DFT results

crystal	symmetry	system	theory	remark	highest zone-center phonon [cm⁻¹]	observed
BNTa4	#119	-	GGA-PBEsol	without LO-TO splitting	735	-
HfMn2Pt9	#164	-	GGA-PBEsol	without LO-TO splitting	208	-
Ti3CoIr2Al6	Cmmm	at 20 GPa	PET-OMAD-S (machine-learned potential)	without LO-TO splitting	420	-
Ag2BeGeS4	#82	-	r²SCAN	without LO-TO splitting	512	-
As2Mg2O8Sr	#148	-	r²SCAN+D3(BJ)	without LO-TO splitting	919	-
Au2Ba3PtSb3	#155	-	PET-OMat-S (machine-learned potential)	without LO-TO splitting	165	-
PTa	#62	-	GGA-PBEsol	without LO-TO splitting	399	PTa (non-centrosymmetric body-centred tetragonal (NbAs type), I41md): highest zone-centre phonon = 410.9 cm⁻¹ (single crystal, 300 K, polarized micro-Raman)
Ir5Ti	#65	-	GGA-PBEsol	without LO-TO splitting	267	-